Calculated properties

* Ag2GeS3 in Cc: r2SCAN+rVV10 bulk elastic modulus 43 GPa
* La<sub>4</sub>Au<sub>9</sub>Ga<sub>24</sub> in C2/m: DFT-PBEsol bulk elastic modulus 90 GPa
* Cu<sub>3</sub>Hg<sub>2</sub>I<sub>7</sub> in C222<sub>1</sub>: r2SCAN+rVV10 bulk elastic modulus 23 GPa
* Hf<sub>2</sub>Al<sub>4</sub>C<sub>5</sub> in R-3m: DFT (r2SCAN) bulk elastic modulus 198 GPa
* Li<sub>6</sub>LaSb<sub>2</sub>As in R3m: r2SCAN+rVV10 bulk elastic modulus 44 GPa
* Pt<sub>4</sub>Ag<sub>3</sub>Au<sub>5</sub> in P-3m1: DFT (r2SCAN) bulk elastic modulus 174 GPa
* Sc<sub>3</sub>AgSb<sub>2</sub>Te<sub>2</sub> in R3m: DFT (r2SCAN) bulk elastic modulus 58 GPa
* MnRhSb in F-43m: DFT (r2SCAN) bulk elastic modulus 122 GPa
* Ba2CeCdO5 in Ima2: DFT (r2SCAN) bulk elastic modulus 89 GPa
* NaZr<sub>2</sub>TaN<sub>4</sub> in R-3m: DFT (r2SCAN) bulk elastic modulus 168 GPa
* Ta<sub>3</sub>W<sub>2</sub>Ni<sub>4</sub> in P4/mmm: DFT (r2SCAN) bulk elastic modulus 250 GPa
* Mn<sub>4</sub>Fe<sub>3</sub>CuAs<sub>4</sub> in Pm: DFT (r2SCAN) bulk elastic modulus 89 GPa
* tellurantimony (Sb<sub>2</sub>Te<sub>3</sub>): r2SCAN+D4 bulk elastic modulus 28 GPa [measured: bulk modulus = 36.1 GPa (alpha, rhombohedral, powder, equation of state from earlier experiments)]
* LiLa2CoO6 in R-3: DFT (r2SCAN) bulk elastic modulus 133 GPa
* Cr<sub>5</sub>B<sub>4</sub> in P4<sub>2</sub>/mmc: DFT (r2SCAN) bulk elastic modulus 235 GPa
* BiRe<sub>2</sub>O<sub>6</sub> in C2/c: DFT (r2SCAN) bulk elastic modulus 163 GPa
* MnTa3O6 in C2/m: DFT (r2SCAN) bulk elastic modulus 212 GPa
* Cd<sub>2</sub>In<sub>2</sub>Se<sub>5</sub> in P2<sub>1</sub>: r2SCAN+rVV10 bulk elastic modulus 34 GPa
* moncheite (PtTe<sub>2</sub>): r2SCAN+D4 bulk elastic modulus 53 GPa
* La<sub>32</sub>BTe<sub>23</sub> in I-4: r2SCAN+rVV10 bulk elastic modulus 61 GPa
* Ca<sub>4</sub>SiTe<sub>2</sub> in Pnma: DFT (r2SCAN) bulk elastic modulus 34 GPa
* BaBi4Ti4O15 in P1: DFT (r2SCAN) bulk elastic modulus 95 GPa
* Mg<sub>2</sub>ZnN<sub>2</sub> in P6<sub>3</sub>/mmc: DFT (r2SCAN) bulk elastic modulus 104 GPa
* Pb<sub>2</sub>ZrO<sub>6</sub> in Pbcn: DFT (r2SCAN) bulk elastic modulus 138 GPa